First-principles data

Crystal & Symmetry & Case & lab value & Theory & Remark & Result \\
\hline
CaNiZnP2 & I-4m2 & neutral point defect H_i, 25-atom cell, from the pure elements & - & DFT (r2SCAN) & - & energy of formation 0.8 eV \\
schafarzikite-type NiSb2O4 & - & neutral point defect Cu_i, 28-atom cell, from the pure elements & - & DFT (PBE) & not the ground state & energy of formation 2.0 eV \\
VPtSi & - & (110) film, about 8 Å thick (on the ordered crystal's own axes), with Pb for the outermost Si & - & RPBE & - & electron affinity χ 4.2 eV \\
ordered Ge0.375Si0.625 & Pm & neutral point defect Xe_i, 32-atom cell, Ge-rich & - & DFT (PBEsol) & - & energy of formation 6.1 eV \\
HfTaSi4 & Pmma & - & - & DFT (LDA) & - & D(E) averaged from about 0.4 eV below to about 0.4 eV above EF 0.384 states/eV per atom \\
HgInAlO4 & Cm & - & - & DFT (LDA) & - & calculated band gap 0.0 eV \\
ordered Sc2S1.5Se1.5 & - & 2D form & - & DFT (r2SCAN) & - & ionisation energy 6.9 eV \\
Ge2N2O (010) & Cmc21 & 11.7 Å film & - & DFT (PBEsol) & doubtful: it includes the strain energy of another functional's geometry & surface energy σ 1.6 J m-2 \\
NiAl2 & Immm & (001) surface, 12.0 Å film & - & DFT (LDA) & - & work function Φ 4.1 eV \\
Zr2CS MAX phase & - & neutral point defect Va_Zr, 32-atom cell & - & DFT (LDA) & - & D(E) averaged from about 0.4 eV below to about 0.4 eV above EF 0.256 states/eV per atom \\
In6Ga6AsP2Sb9 & P1 & - & - & DFT (r2SCAN) & doubtful: the gap is so narrow that the bands may be crossed or inverted & calculated band gap 0.0 eV \\
phenacite-type Ge3N4 (0001) & - & 4.6 Å film & - & DFT (LDA) & - & ionisation energy 6.3 eV \\
SrF2 & - & (111)-oriented slab, about 10 Å thick & - & DFT (PBE) & - & a-axis length 4.145 angstrom; nearest-neighbor distance averaged over all atoms 2.522 angstrom; distance between the outermost atomic planes 8.407 angstrom \\
TiWO5 & Pmn21 & (100) surface, 9.5 Å film & - & HSE03 & - & calculated band gap 2.2 eV \\
hcp Pb & P63/mmc & - & - & DFT (LDA) & - & D(E) averaged from about 0.2 eV below to about 0.2 eV above EF 0.550 states/eV per atom; ⟨vF⟩ 10.35 10⁵ m/s \\
ordered GaSe0.75S0.25 & Cm & 2D form, 2 layers & - & PBEsol+D3+SOC & - & calculated band gap 1.6 eV \\
A-type Lu2O3 & P-3m1 & - & Lu2O3 (Ia-3): formation enthalpy -1878 kJ/mol (powder, 298 K, combustion calorimetry) & SevenNet-l3i5 (machine-learned potential) & - & formation energy -3.6 eV atom⁻¹ \\
ordered NiGe0.5Si0.5 & P21 & - & - & DFT (PBE) & - & average volume per atom 12 Å³/atom \\
ordered GeS0.5Te0.5 (11-20) & R3m & 10.0 Å film & - & HSE06@PBE & - & calculated band gap 0.9 eV \\
GeAsSe & Pnna & - & - & hybrid DFT (HSE06) & - & calculated band gap 2.0 eV \\
SnCuO2 & P4mm & 2D form, 3 layers & - & r²SCAN+SOC & - & calculated band gap 0.0 eV \\
Ca2PbO4 & Pbam & (010) surface, 14.9 Å film & - & DFT (PBE) & - & nearest-neighbor distance averaged over all atoms 2.232 angstrom; slab thickness between the outermost nuclei 13.67 angstrom; shortest interatomic contact 2.148 angstrom \\
TaNbAsP & Imm2 & (010) surface, 8.5 Å film & - & DFT (PBEsol) & - & nearest-neighbor distance averaged over all atoms 2.510 angstrom; slab thickness between the outermost nuclei 7.052 angstrom; shortest interatomic contact 2.459 angstrom \\
NiAg & - & (110)-oriented slab, about 8 Å thick, with Li for the outermost Ag & - & vdW-DF2 & - & D(E) averaged from about 0.2 eV below to about 0.2 eV above EF 1.324 states/eV per atom; spin polarisation of the electronic states near the Fermi level -70.88 %; maximum spin magnetic moment on a single atom 0.464 μ_B \\